First-principles data

Calculations on V8Zn (space group I4/mmm) (+1% strain along the [100] axis, no transverse cell relaxation) with BEEF-vdW (remark: doubtful: the average over energy may be far from the value at the Fermi level itself, and can even change the other way) yield a density of states N(E) averaged over approximately EF ± 0.2 eV of 1.288 states/eV per atom.
With rev-vdW-DF2, we obtain for SiSeS (space group P-4m2) a mass density of 3.403 g/cm3, a nearest-neighbor distance averaged over all atoms of 2.244 Å, a length of lattice vector a of 3.478 Å, a lattice parameter c of 11.22 Å and an average distance from the Si site to its 4 nearest neighbors of 2.244 Å. Experimentally, SiSeS (phase not stated) has a density of 2.67 g/cm³ (orthorhombic, shock-synthesised, X-ray density).
Calculations on Ba3Sr5Mg (space group Imm2) (+1.5% equibiaxial strain in (010)) with PET-OMat-S (machine-learned potential) yield a volume per atom of 54 Å³ per atom.
Calculations on Na2HgSiSe3Te (space group Cm) with r²SCAN yield an electron band mass of 0.18 m₀.
With r²SCAN-L, we obtain for CaPd3Ge (space group Imma) a density of states N(E) averaged over approximately EF ± 0.2 eV of 0.429 states/eV per atom.
Calculations on Ir5Ga3 (space group Cmmm) with MACE-MPA-0 (machine-learned potential) yield a polycrystalline shear modulus in the Voigt-Reuss-Hill approximation of 90.34 GPa, a Hill-averaged Young's modulus of 243.1 GPa, a Poisson's ratio νH in the Hill approximation of 0.345, a speed of sound (longitudinal, polycrystalline) of 4.771 km/s, a polycrystalline transverse sound velocity of 2.318 km/s and a Debye temperature (elastic) of 318.4 K.
Calculations on Na5CuO2Te (space group P4/mmm) (+1.2% shear strain between [100] and [001]) with HSE yield a calculated bandgap of 2.7 eV.
Calculations on Pb3Hf2S7 (space group I4/mmm) with r²SCAN yield a volume per atom of 25 Å³ per atom.
With GGA-PBEsol, we obtain for Ag2HgGeS2Se2 (space group Fmm2) a polycrystalline shear modulus in the Voigt-Reuss-Hill approximation of 15.80 GPa, a Hill-averaged Young's modulus of 43.59 GPa, a Poisson's ratio νH in the Hill approximation of 0.379, a speed of sound (longitudinal, polycrystalline) of 3.637 km/s, a polycrystalline transverse sound velocity of 1.606 km/s and a Debye temperature (elastic) of 186.9 K.
Calculations on Pd2NiSn4 (space group C2/m) with GGA-PBEsol yield a volume per atom of 20 Å³ per atom.
With r²SCAN, we obtain for FeIr2Ga (space group Fm-3m) (external pressure of 6 GPa) (remark: doubtful) an incompressibility of 281 GPa.
With MN12-SX, we obtain for Be2Zn3S5 (space group R3m) a calculated direct gap Eg,dir of 3.886 eV and a mh* (harmonic average over directions) of 0.520 m₀.
Calculations on Cu2ZnSiS4 (space group Ama2) with GGA-PBEsol yield an electron band mass of 0.20 m₀.
Calculations on V5Se2 (space group I4/mmm) with r²SCAN+SOC yield a density of states N(E) averaged over approximately EF ± 0.2 eV of 0.863 states/eV per atom.
With r²SCAN-L, we obtain for ZrPdAuIn (space group F-43m) (-1% equibiaxial strain in (111)) a density of states N(E) averaged over approximately EF ± 0.2 eV of 0.446 states/eV per atom, a ⟨vF⟩ of 5.718 10⁵ m/s, a strain-induced change in total energy of 3.504 meV/atom and an average in-plane normal stress (+ tensile, − compressive) of -2.357 GPa.
Calculations on ScNbO4 (space group Cmmm) with DFT-LDA yield an electron band mass of 0.83 m₀.
With PET-OMat-S (machine-learned potential), we obtain for ScCuAl4Ge2 (space group R-3m) a volume per atom of 18 Å³ per atom.
Calculations on HfAs2 (space group Pnma) with r²SCAN yield an enthalpy of formation of -0.9 eV/atom.
Calculations on Zr2Mo3WO16 (space group P1) with HSE yield a calculated bandgap of 4.4 eV.
Calculations on TiRuSi (space group Pnma) (-2% axial strain in the [010] direction) with r²SCAN+D3(BJ) (remark: doubtful: the average over energy may be far from the value at the Fermi level itself, and can even change the other way) yield a density of states N(E) averaged over approximately EF ± 0.4 eV of 0.482 states/eV per atom.
With r²SCAN, we obtain for W5Al2C3 (space group R-3m) a volume per atom of 13 Å³ per atom.
Calculations on MoZn (space group I4/mmm) with r²SCAN yield a density of states N(E) averaged over approximately EF ± 0.2 eV of 0.338 states/eV per atom.
Calculations on C6H6N2O5 (space group P2_1/c) (external pressure of 1 GPa) with rVV10 yield a volume per atom of 9 Å³ per atom. Experimentally, C6H6N2O5 (P21/c) at ambient pressure has a volume of 10.14 Å³/atom (150 K, diffraction).
With PBEsol+SOC, we obtain for MgFe6As4 (space group P-6m2) a density of states N(E) averaged over approximately EF ± 0.4 eV of 1.141 states/eV per atom, a largest local spin magnetic moment μ_spin of 1.346 Bohr magnetons and a highest atom-resolved orbital moment mL in absolute value of 0.057 Bohr magnetons.
With PET-OMat-S (machine-learned potential), we obtain for AuSi4Sb2 (space group C2/m) a volume per atom of 22 Å³ per atom.
With r²SCAN, we obtain for Sr2AuAl (space group Amm2) a density of states N(E) averaged over approximately EF ± 0.2 eV of 0.728 states/eV per atom, a ⟨vF⟩ of 4.087 10⁵ m/s, a polycrystalline shear modulus in the Voigt-Reuss-Hill approximation of 12.43 GPa, a Hill-averaged Young's modulus of 33.28 GPa, a Poisson's ratio νH in the Hill approximation of 0.339 and a speed of sound (longitudinal, polycrystalline) of 3.129 km/s.
With AM05, we obtain for ordered Mg0.25Cd0.5Zn0.25Te (space group P-42m) a minimum optical phonon frequency ω_min at the Γ point (imaginary modes negative) of 34.99 1/cm.
Calculations on SiTe2 (space group I4/mcm) with SCAN yield a density of states N(E) averaged over approximately EF ± 0.2 eV of 0.310 states/eV per atom.
With PET-OMAD-S+D3(BJ) (machine-learned potential), we obtain for MgCd3Zn2Te6 (space group P3m1) a polycrystalline shear modulus in the Voigt-Reuss-Hill approximation of 14.00 GPa, a Hill-averaged Young's modulus of 38.11 GPa, a C11 of 63.87 GPa, a C12 of 37.17 GPa, a C13 of 32.18 GPa and a C33 of 81.48 GPa.
With GGA-PBEsol, we obtain for tetragonal SrHfO3 (space group I4/mcm) (-0.75% axial strain in the [110] direction) (remark: doubtful) a mh* (harmonic average over directions) of 2.429 m₀.
Calculations on BeCd4Te5 (space group I-4) with DFT-LDA yield a mh* (harmonic average over directions) of 0.182 m₀.
Calculations on Mg3Cd2ZnTe6 (space group P3m1) with MACE-MPA-0+D3(BJ) (machine-learned potential) yield a polycrystalline shear modulus in the Voigt-Reuss-Hill approximation of 12.36 GPa, a Hill-averaged Young's modulus of 33.69 GPa, a C11 of 58.81 GPa, a C12 of 35.85 GPa, a C13 of 27.11 GPa and a C33 of 71.82 GPa.